Computed values

Compound, Symmetry, Case, Theory, Remark, Result, experiment
Sn6SSe3Te2, Pmm2, -, LDA, -, average volume per atom 26.9 Å3/atom, -
tetragonal TiVSi, "P4/nmm, #129", uniaxial strain ε = -1% along [100], AM05, -, average volume per atom 14.1 Å3/atom, -
orthorhombic Ag2CuSn, "Imm2, #44", -, GGA-PBEsol, -, ΔH_f 0.04 eV per atom, -
Pb2Mn2S3Te, Pm, -, r²SCAN, not the ground state, computed band gap E_g 1.13 eV, -
monoclinic KBiO2, "C2/c, #15", -, WC, -, computed band gap E_g 1.71 eV, -
monoclinic Na2HOCl, "P21/m, #11", -, MACE-MPA-0 (machine-learned potential), -, average volume per atom 15.9 Å3/atom, -
PSe2, C2, -, MACE-MPA-0+D3(BJ) (machine-learned potential), doubtful, average volume per atom 26.4 Å3/atom, -
monoclinic Ba4Cu2Sb3P, "Cm, #8", -, r²SCAN, -, min. optical phonon freq. at Γ (imag. as negative) 55.01 1/cm, -
Br2ICl, C2/m, -, HSE06+D3, -, "computed direct gap E_g,dir 2.290 eV", -
rhombohedral HgCd4SeTe4, "R3m, #160", (0001) plane strained biaxially by +0.75%, HSE06, -, "computed direct gap E_g,dir 0.779 eV", -
rhombohedral GaAlB2N4, "R3m, #160", pressure: 6 GPa, r²SCAN, without LO-TO splitting, highest phonon wavenumber at q = 0 (without LO–TO splitting) 1183 1/cm, -
hexagonal close-packed Ti, -, uniaxial strain ε = +2% along [0001], GGA-PBEsol, -, average DOS within approximately ±0.2 eV of the Fermi level 1.144 states/eV per atom; ⟨v_F⟩ 2.665 10⁵ m/s; ħω_p (directional average) 3.803 eV; free-carrier plasma energy in the ab plane 3.697 eV; intraband plasma frequency ω_p (E ∥ c) 4.006 eV; direction-averaged ρλ 11.76 10⁻¹⁶ Ω m², unstrained Ti (P63/mmc): plasma energy = 2.52 eV (Drude fit by eye to infrared optical constants)